First-principles data

DFT (r2SCAN) predicts that BaHfP2O8 (P-3m1) (+1.5% biaxial strain in the (0001) plane) has a mean atomic volume of 15.3 Å3/atom.
Stillinger-Weber (force field) gives Zn4S2SeTe (Pm) (-1.6% uniaxial strain along [100]) a mean atomic volume of 22.7 Å3/atom.
DFT (r2SCAN) gives Sn5SSe3Te (R3m) a mean atomic volume of 28.2 Å3/atom.
MACE-MPA-0 (machine-learned potential) gives NbTaW2Si2 (Fmm2) a mean atomic volume of 15.0 Å3/atom.
DFT (r2SCAN) gives PbHgTe2 (P-4m2) a mean atomic volume of 41.6 Å3/atom.
rev-vdW-DF2 predicts that IrLiRb2Br6 (P-3m1) (-2.4% biaxial strain in the (11-20) plane) has a mean atomic volume of 28.7 Å3/atom.
AM05 gives TaCo2B2 (I4/mmm) (-2.25% biaxial strain in the (110) plane) a mean atomic volume of 9.0 Å3/atom.
SevenNet-0 (machine-learned potential) gives CsYS2O8 (P-3m1) a mean atomic volume of 19.2 Å3/atom.
Stillinger-Weber (force field) gives Hg3CdS3Te (Pmn21) a mean atomic volume of 27.0 Å3/atom.
r2SCAN+SOC predicts that TlLi2AsBr6 (R-3) has a mean atomic volume of 31.0 Å3/atom.
DFT (LDA) predicts that TeO3 (R-3c) has a mean atomic volume of 11.3 Å3/atom. In the lab, TeO3 (R-3c) shows a volume of 11.27 Å³/atom (diffraction).
HISS+SOC gives Zn2Hg2CdSe5 (R3m) a mean atomic volume of 26.1 Å3/atom.